Simulation summary

PBEsol gives potassium hexachlorostannate(IV) (P-3m1) (remark: doubtful) a reciprocal of the direction-averaged inverse hole effective mass of 1.619 m0.
AM05 predicts that Ag4As3Ba2SbSr2 (Cm) (remark: doubtful: it includes the strain energy of another functional's geometry) has a ΔHf of -0.83 eV per atom.
PET-OMAD-S (machine-learned potential) predicts that CuPRu (F-43m) has a bulk modulus B0 of 201 GPa.
HISS gives IrLiS2 (P-3m1) a calculated lowest direct band-gap energy E_dir of 3.079 eV, a reciprocal of the direction-averaged inverse hole effective mass of 0.848 m0, a polycrystalline shear modulus in the Voigt-Reuss-Hill approximation of 48.21 GPa, an E_Hill of 122.0 GPa, a c11 of 229.7 GPa and a c12 of 70.25 GPa.
As measured, InS (Pnnm) has a formation enthalpy of -138.1 kJ/mol (298.15 K). HSE06+D3(BJ) gives InS (F-43m) (remark: doubtful: it includes the strain energy of another functional's geometry) a ΔHf of -0.24 eV per atom.
LDA gives GeO6SnZn2 (R3) a calculated band gap Eg of 1.91 eV.
vdW-DF3-opt2 predicts that Ga2AlPSb2 (P3m1) (-2% biaxial strain in the (10-10) plane) has a D(E) averaged from about 0.2 eV below to about 0.2 eV above EF of 0.044 states/eV per atom.
TM gives Cs3F3O3W (R3) a ΔHf of -2.59 eV per atom.
DD-r2SCANH gives BrLa3O4 (P4/mmm) a calculated band gap Eg of 4.89 eV.
PBEsol+DMFT predicts that MoPtS2Te2 (P3m1) has a maximum long-time d-shell magnetic moment in the paramagnetic phase of 2.386 μ_B and a maximum equal-time d-shell moment of 2.768 μ_B.
PBEsol predicts that InIr2Sc (P4/mmm) has a ΔHf of -0.63 eV per atom.
In experiments on BN (hexagonal (layered), P63/mmc), the smallest direct gap is 6.42 eV (film, 300 K, photocurrent excitation spectroscopy). DD-RSH-CAM predicts that h-boron nitride (P63/mmc) (under uniaxial strain of +0.5% in the [11-20] direction) has a calculated lowest direct band-gap energy E_dir of 7.057 eV.